At the r2SCAN meta-GGA level, Mg3Al2S6 [R3, no. 146] (lattice parameters set to Mg3Al2Se6 values) shows an elastic constant C33 of 62.96 GPa, an elastic constant C44 of 19.61 GPa, a Poisson's ratio (Hill average) of 0.189, a longitudinal speed of sound in a polycrystal of 5.602 km/s, a transverse speed of sound in a polycrystal of 3.470 km/s and an elastic Debye temperature of 382.5 K.
According to r2SCAN meta-GGA, CuNi2InSb [P3m1, no. 156] has an elastic constant C33 of 204.9 GPa, an elastic constant C44 of 51.42 GPa, a Poisson's ratio (Hill average) of 0.318, a longitudinal speed of sound in a polycrystal of 4.731 km/s, a transverse speed of sound in a polycrystal of 2.446 km/s and an elastic Debye temperature of 325.1 K.
At the r2SCAN meta-GGA level, Ni2PbGa2 [P63/mmc, no. 194] (lattice parameters set to Pt2PbGa2 values) shows an elastic constant C33 of 59.68 GPa, an elastic constant C44 of 36.72 GPa, a Poisson's ratio (Hill average) of 0.234, a longitudinal speed of sound in a polycrystal of 2.978 km/s, a transverse speed of sound in a polycrystal of 1.756 km/s and an elastic Debye temperature of 215.5 K.
According to r2SCAN meta-GGA, FrK2Ag3Sb2 [R-3m, no. 166] (lattice parameters set to FrRb2Ag3Sb2 values) has an elastic constant C33 of 26.36 GPa, an elastic constant C44 of 13.22 GPa, a Poisson's ratio (Hill average) of 0.252, a longitudinal speed of sound in a polycrystal of 2.307 km/s, a transverse speed of sound in a polycrystal of 1.328 km/s and an elastic Debye temperature of 133.8 K.
At the r2SCAN meta-GGA level, Ag2SrO2 [P-3m1, no. 164] (lattice parameters set to Na2SrO2 values) shows an elastic constant C33 of 139.3 GPa, an elastic constant C44 of 55.60 GPa, a Poisson's ratio (Hill average) of 0.365, a longitudinal speed of sound in a polycrystal of 4.820 km/s, a transverse speed of sound in a polycrystal of 2.221 km/s and an elastic Debye temperature of 302.0 K.
At the r2SCAN meta-GGA level, LuZrBi [P4/nmm, no. 129] shows an elastic constant C33 of 156.4 GPa, an elastic constant C44 of 30.63 GPa and a Poisson's ratio (Hill average) of 0.311.
According to DFT (PBEsol), BeCdO2 [I-42d, no. 122] has an elastic constant C33 of 145.9 GPa, an elastic constant C44 of 88.99 GPa, a Poisson's ratio (Hill average) of 0.327, a longitudinal speed of sound in a polycrystal of 6.095 km/s, a transverse speed of sound in a polycrystal of 3.089 km/s and an elastic Debye temperature of 472.2 K.
At the DFT (PBEsol) level, chalcopyrite AgGaTe2 shows an elastic constant C33 of 63.39 GPa, an elastic constant C44 of 24.90 GPa, a Poisson's ratio (Hill average) of 0.336, a longitudinal speed of sound in a polycrystal of 3.519 km/s, a transverse speed of sound in a polycrystal of 1.749 km/s and an elastic Debye temperature of 188.5 K. Experiment gives it a longitudinal speed of sound of 2.99 km/s and a Debye temperature of 212 K (chalcopyrite).
According to r2SCAN meta-GGA, MoN [P63/mmc, no. 194] has an elastic constant C33 of 768.5 GPa, an elastic constant C44 of 228.8 GPa, a Poisson's ratio (Hill average) of 0.253, a longitudinal speed of sound in a polycrystal of 8.539 km/s, a transverse speed of sound in a polycrystal of 4.909 km/s and an elastic Debye temperature of 752.7 K.
According to DFT (PBEsol), LuAgO2 [P63/mmc, no. 194] has an elastic constant C33 of 296.6 GPa, an elastic constant C44 of 10.07 GPa and a Poisson's ratio (Hill average) of 0.378.
At the r2SCAN meta-GGA level, Al6N5As [R3] shows an elastic constant C33 of 309.8 GPa, an elastic constant C44 of 88.16 GPa, a Poisson's ratio (Hill average) of 0.254, a Vickers hardness (empirical estimate) of 15.04 GPa, a longitudinal speed of sound in a polycrystal of 9.229 km/s and a transverse speed of sound in a polycrystal of 5.299 km/s.
At the HSE06 hybrid DFT level, delta-Pd2Al3 shows an elastic constant C33 of 279.8 GPa, an elastic constant C44 of 71.14 GPa, a Poisson's ratio (Hill average) of 0.272, a longitudinal speed of sound in a polycrystal of 6.231 km/s, a transverse speed of sound in a polycrystal of 3.486 km/s and an elastic Debye temperature of 459.6 K.
According to r2SCAN+D3(BJ), BiSbSe2Te [P3m1] (on the lattice of InSbSe2Te) has an elastic constant C33 of 79.54 GPa, an elastic constant C44 of 19.74 GPa and a Poisson's ratio (Hill average) of 0.319.
At the vdW-DF-cx level, RbBrF2 [R-3m] (on the lattice of CsBrF2) shows an elastic constant C33 of 15.87 GPa, an elastic constant C44 of 0.58 GPa and a Poisson's ratio (Hill average) of 0.374.
At the r2SCAN meta-GGA level, Rb2Sn2AsBi [P3m1, no. 156] shows an elastic constant C33 of 36.92 GPa, an elastic constant C44 of 15.24 GPa, a Poisson's ratio (Hill average) of 0.251, a longitudinal speed of sound in a polycrystal of 2.896 km/s, a transverse speed of sound in a polycrystal of 1.669 km/s and an elastic Debye temperature of 164.9 K.
According to DFT (PBEsol), NbCr3Al2C2 [P3m1, no. 156] has an elastic constant C33 of 347.9 GPa, an elastic constant C44 of 146.7 GPa, a Poisson's ratio (Hill average) of 0.217, a longitudinal speed of sound in a polycrystal of 8.018 km/s, a transverse speed of sound in a polycrystal of 4.821 km/s and an elastic Debye temperature of 699.1 K.